DFT results

vdW-DF-cx predicts that Ni1 P1 S3 (C2/m, no. 12) (+1% uniaxial strain parallel to [100]) (remark: not the ground state) has a computed electronic band gap of 0.00 eV. Experimentally, unstrained Ni1 P1 S3 (C2/m) has a band gap of 1.6 eV.
PBEsol predicts that PbGe7 (I-42m) has a DOS near E_F (about ±0.2 eV) of 0.053 states/eV per atom.
CHGNet 0.3.0 (machine-learned potential) predicts that K2BrI (P4/mmm) (+6.75% shear strain between [100] and [001]) has an energy relative to the unstrained structure of 0.087 meV/atom and a shearing stress of 0.013 GPa.
PBE predicts that Al5 As1 P4 (I4̄m2, no. 119) has a harmonic mean of the directional hole effective masses of 0.349 m0.
PBE predicts that a two-dimensional (2D) nanosheet of Hf4 S10 Zr1 has a computed electronic band gap of 1.16 eV.
PBE predicts that Bi1 In1 Ni2 (Pmn2₁, no. 31) has an atomic volume of 18.1 Å^3/atom.
vdW-DF-C09 gives Sc5Al3N8 (Pm) (-0.8% biaxial strain in the (001) plane) a computed E_g (direct) of 0.412 eV.
PET-OMat-S (machine-learned potential) gives Ir3 Nb1 (Pm3̄m, no. 221) (7.5 GPa) a shear modulus (VRH average) of 208.1 GPa, an aggregate Young's modulus Y (VRH) of 518.6 GPa, an elastic stiffness coefficient c11 of 537.3 GPa, an elastic stiffness coefficient c12 of 241.7 GPa, an elastic stiffness coefficient c44 of 261.7 GPa and a Poisson's ratio (Voigt–Reuss–Hill average) of 0.246.
optB88-vdW gives AgCrSeTe (R3m) (-3% biaxial strain in the (0001) plane) a total magnetic moment per atom of 0.75 Bohr magnetons per atom.
MACE-MPA-0+D3(BJ) (machine-learned potential) gives wurtzite InSb (P6₃mc, no. 186) ((0001)-plane biaxial strain: +0.8%) an atomic volume of 35.1 Å^3/atom. As measured, unstrained InSb (F-43m) has a volume of 33.98 Å³/atom (diffraction).
PBEsol gives Mg2PCl (P-6m2) a minimum optical phonon frequency ω_min at the Γ point (imaginary modes negative) of 97.41 1/cm.
MACE-MPA-0 (machine-learned potential) gives Ir3 Mo1 Ru3 Ti1 (P4mm, no. 99) an elastic stiffness coefficient c44 of 178.6 GPa, a Poisson's ratio (Voigt–Reuss–Hill average) of 0.274, a speed of sound (longitudinal, polycrystalline) of 5.925 km/s, a polycrystalline shear wave velocity of 3.308 km/s and a Debye temperature (elastic) of 449.1 K.